{"formula": "cubic AlBa₂NbO₆", "sg": "Fm3̄m, #225", "xc": "MACE-MPA-0 (machine-learned potential)", "bulk modulus B [GPa]": 159}
{"formula": "hexagonal BiSbZr₆", "sg": "P6̄m2, #187", "xc": "SevenNet-l3i5 (machine-learned potential)", "bulk modulus B [GPa]": 104}
{"formula": "Pb3Si5", "sg": "Cm", "xc": "PET-MAD-S 1.6 (machine-learned potential)", "bulk modulus B [GPa]": 49}
{"formula": "orthorhombic GeNiPtSi", "sg": "Pmn2₁, #31", "xc": "PET-OMat-S (machine-learned potential)", "bulk modulus B [GPa]": 149}
{"formula": "Mg2Zn4Se3Te3", "sg": "P3m1", "xc": "MACE-MPA-0+D3(BJ) (machine-learned potential)", "bulk modulus B [GPa]": 49}
{"formula": "rhombohedral BiSbSe₃", "sg": "R3m, #160", "xc": "LDA", "bulk modulus B [GPa]": 47}
{"formula": "monoclinic ordered W₀.₅Mo₀.₅O₃", "sg": "P2₁/m, #11", "xc": "rVV10", "bulk modulus B [GPa]": 65}
{"formula": "cubic AlAuGa", "sg": "F4̄3m, #216", "xc": "SevenNet-0 (machine-learned potential)", "bulk modulus B [GPa]": 83}
{"formula": "Ca2PbSnO6", "sg": "C2/m", "xc": "MACE-MPA-0 (machine-learned potential)", "bulk modulus B [GPa]": 136}
{"formula": "tetragonal In₃P₂Sb", "sg": "I4̄m2, #119", "case": "in the In₃As₂Sb lattice", "xc": "MACE-MPA-0 (machine-learned potential)", "bulk modulus B [GPa]": 39}
{"formula": "Na2O", "sg": "Pn-3m", "measured": "Na2O (Fm-3m): bulk modulus = 55.6 GPa (synchrotron powder X-ray diffraction in a diamond anvil cell)", "xc": "PET-OMat-S (machine-learned potential)", "bulk modulus B [GPa]": 26}
{"formula": "SnSi7C8", "sg": "P3m1", "xc": "SevenNet-0 (machine-learned potential)", "bulk modulus B [GPa]": 192}
{"formula": "cubic In₄MgO₈Zn", "sg": "F4̄3m, #216", "xc": "MACE-MPA-0 (machine-learned potential)", "bulk modulus B [GPa]": 130}
{"formula": "tetragonal CuFGeP", "sg": "P4/mmm, #123", "case": "in the SnCuPF lattice", "xc": "PET-MAD-S 1.6 (machine-learned potential)", "bulk modulus B [GPa]": 38}
{"formula": "FeCo2Ni", "sg": "I4/mmm", "xc": "EAM (force field)", "bulk modulus B [GPa]": 162}
{"formula": "Hg4Se3Te", "sg": "Cm", "xc": "Stillinger-Weber (force field)", "bulk modulus B [GPa]": 49}